EAM (force field) gives L12 TiCo3 (Pm-3m, no. 221) (remark: without LO-TO splitting) a top optical phonon of 328 cm⁻¹.
PBE+U predicts that Li5Mn2Ni5O12 (C2, no. 5) has an energy of formation of -1.75 eV per atom.
r²SCAN predicts that Si2GeSn (P3m1, no. 156) (+0.5% uniaxial strain along [0001]) has a volume of 24.3 Å³ per atom.
GGA-PBEsol predicts that Sr2ScTaO6 (C2/c, no. 15) (+1.5% biaxial strain in the (001) plane) has a longest distance from Sc to its first shell of neighbours of 2.122 Å and a strain normal to the (001) plane of -1.117 %.
PET-OMAD-S (machine-learned potential) gives monoclinic tungsten diphosphide (+1% uniaxial strain along [001]) a volume of 14.5 Å³ per atom. Experiment gives unstrained WP2 (C2/m) a volume of 14.60 Å³/atom (diffraction).
PBE+rVV10L gives W3VS7Se (P3m1, no. 156) a density of states within about 0.4 eV of the Fermi level of 0.177 states/eV per atom, a spin polarisation near the Fermi level of -22.70 % and a largest spin moment on one atom of 0.693 μB.
GGA-PBEsol gives a 2D sheet of HfS3 (hafnium trisulfide) (+1.6% biaxial strain in its plane) an ionization potential of 5.98 eV.
GGA-PBEsol predicts that sillimanite (Al2SiO5) (+2% uniaxial strain along [001], other dimensions held) (remark: doubtful) has an energy relative to the unstrained cell of 3.297 meV/atom.